According to PBEsol, Ba$_{3}$SiSe$_{5}$ [I4/mcm] has a C$_{13}$ of 31.31 GPa, a C$_{33}$ of 65.28 GPa, a C$_{44}$ of 32.43 GPa, a Poisson's ratio (Hill) of 0.257, a longitudinal sound velocity v$_{l}$ (polycrystalline) of 3.573 km/s and a polycrystalline transverse sound velocity of 2.043 km/s.
At the HSE06 level, Ir$_{4}$NiSi$_{2}$ [R$\bar{3}$m] (remark: without LO-TO splitting) shows a highest-frequency Γ mode without LO–TO splitting of 366 1/cm.
At the r²SCAN level, CuPtF$_{6}$ [R$\bar{3}$] (+2% uniaxial strain along [0001]) shows a lowest zone-center optical phonon frequency (negative if imaginary) of -1112 1/cm.
According to MS-B86bl, LaAl$_{2}$Sb [P4/mmm] (remark: doubtful: it includes the strain energy of another functional's geometry) has an E$_{form}$ of -0.47 eV per atom.
At the PBEsol level, SnGeO$_{2}$ [P2$_{1}$] shows a highest phonon frequency at q = 0 for the cell used in the calculation of 491.5 1/cm and a mixing energy relative to SnO and GeO in the P213 structure of -6.937 meV/atom.
At the PBEsol level, Rb$_{2}$NaInI$_{4}$ [P2/m] shows a lowest zone-center optical phonon frequency (negative if imaginary) of 22.80 1/cm, a mean electronic dielectric constant ε$_{∞}$ of 3.770 and a long-wavelength index of refraction (isotropic average) of 1.942.
According to BEEF-vdW, FePt4Ni4 [I4/mmm] (remark: doubtful: it includes the strain energy of another functional's geometry) has an E$_{form}$ of -0.11 eV per atom.
According to PBEsol, CuAl$_{3}$As$_{2}$Se$_{2}$ [P$\bar{4}$m2] has an incompressibility of 73 GPa.
At the SevenNet-0 (machine-learned potential) level, NbCo$_{2}$Cu [Fm$\bar{3}$m] shows a mean atomic volume of 12.6 Å3/atom.
At the PBEsol level, RbGaGeBr2Cl4 [C2] shows a mean atomic volume of 31.2 Å3/atom.
At the r²SCAN level, Zn$_{2}$HfO$_{4}$ [C2/m] (-0.5% biaxial strain in the (010) plane) shows a mean atomic volume of 12.6 Å3/atom.
At the r²SCAN level, monoclinic Sr4BeCdP2As2 [Pm] (remark: without LO-TO splitting) shows a highest-frequency Γ mode without LO–TO splitting of 628 1/cm.
At the WC level, PtPd$_{6}$Cu [Fm$\bar{3}$m] shows an E$_{form}$ of -0.05 eV per atom.
According to v2-sregTM, TmBi$_{2}$O$_{4}$Br [P4/mmm] (-1.5% biaxial strain in the (001) plane) has a density of states N(E) averaged over approximately E$_{F}$ ± 0.2 eV of 0.634 states/eV per atom, a spin polarisation in the vicinity of the Fermi level of -100 % and a maximum local spin moment of 1.913 μB.
At the r²SCAN level, BaCuSn$_{3}$ [I4mm] (-0.5% biaxial strain in the (100) plane) shows a mean atomic volume of 26.8 Å3/atom.
According to PBEsol, Be2SnGeP4 [I-4] has a Debye temperature from elastic constants of 486.4 K.
At the PBEsol level, AuAgIn [P4/nmm] shows a density of states N(E) averaged over approximately E$_{F}$ ± 0.2 eV of 0.334 states/eV per atom, an isotropically averaged Drude plasma energy of 7.915 eV, a bare in-plane plasma frequency ω$_{p}$,ab of 8.365 eV, a c-axis unscreened plasma energy of 6.925 eV, a (ρλ)_avg over directions of 9.346 10⁻¹⁶ Ω m² and a ρ$_{0λ}$ within the basal plane of 8.329 10⁻¹⁶ Ω m².
According to LDA, LaScGa$_{2}$ [P4/mmm] (+0.5% uniaxial strain along [001]) has a density of states N(E) averaged over approximately E$_{F}$ ± 0.2 eV of 0.593 states/eV per atom, an average Fermi velocity of 3.667 10⁵ m/s, an energy relative to the unstrained structure of 0.134 meV/atom and an axial stress under uniaxial loading (tensile positive) of 0.425 GPa.
At the PBEsol level, Cu$_{3}$Te$_{2}$ [R32] shows an E$_{form}$ of 0.00 eV per atom.
At the HSE06+BSE level, Sr$_{3}$W$_{2}$O$_{9}$ [R$\bar{3}$m] (on the lattice of Ba3W2O9) shows a lowest direct exciton binding energy of 0.831 eV, an excitation energy of the lowest-lying bright excitonic state of 3.241 eV and a BSE refractive index at 589 nm of 2.190.
At the HSE06 level, Y$_{2}$PtAu [Fm$\bar{3}$m] shows a calculated E$_{g}$ of 0.00 eV.
According to HSEsol, MgCdPt2In2 [P-4m2] (-1% biaxial strain in the (001) plane) has a density of states N(E) averaged over approximately E$_{F}$ ± 0.2 eV of 0.413 states/eV per atom and an average in-plane stress (tensile positive) of -0.355 GPa.
At the HSE06 level, luzonite (Cu$_{3}$AsS$_{4}$) (+3% uniaxial strain along [100], other dimensions held) (remark: doubtful) shows a calculated E$_{g}$ of 1.14 eV. In the lab, unstrained Cu3AsS4 (I-42m) shows a band gap of 1.2 eV.
At the SCAN level, Be2Cd2STe3 [P-4m2] shows a mean atomic volume of 25.8 Å3/atom.
According to PBEsol, tetragonal TaNbCu3Ag3 [P4mm] has a calculated E$_{g}$ of 0.00 eV.
According to LDA, Hf$_{3}$ZrRh$_{2}$ [P4/mmm] has a density of states N(E) averaged over approximately E$_{F}$ ± 0.2 eV of 0.778 states/eV per atom.
According to r²SCAN, Al$_{3}$N$_{2}$P [Imm2] (-1.6% biaxial strain in the (001) plane) has an energy relative to the unstrained structure of 4.745 meV/atom and an average in-plane stress (tensile positive) of -3.678 GPa.
According to r²SCAN, Na$_{2}$TlInBr$_{4}$ [P2/m] (-1.5% uniaxial strain along [100]) has a mean atomic volume of 31.2 Å3/atom.
At the HSE06 level, CsRb$_{2}$InI$_{6}$ [R3] (remark: doubtful: it includes the strain energy of another functional's geometry) shows an E$_{form}$ of -1.29 eV per atom.
At the PBEsol+SOC level, HfTe [Pnma] shows a density of states N(E) averaged over approximately E$_{F}$ ± 0.2 eV of 0.358 states/eV per atom.
According to PET-OMAD-S (machine-learned potential), LaNiSb [F$\bar{4}$3m] has a shear modulus (VRH average) of 35.23 GPa, an E$_{Hill}$ of 92.58 GPa, a C$_{11}$ of 180.5 GPa, a C$_{12}$ of 34.23 GPa, a C$_{44}$ of 20.56 GPa and a Poisson's ratio (Hill) of 0.314.
According to optB88-vdW, Ni$_{2}$Ge [P$\bar{6}$2m] has a density of states N(E) averaged over approximately E$_{F}$ ± 0.2 eV of 0.335 states/eV per atom.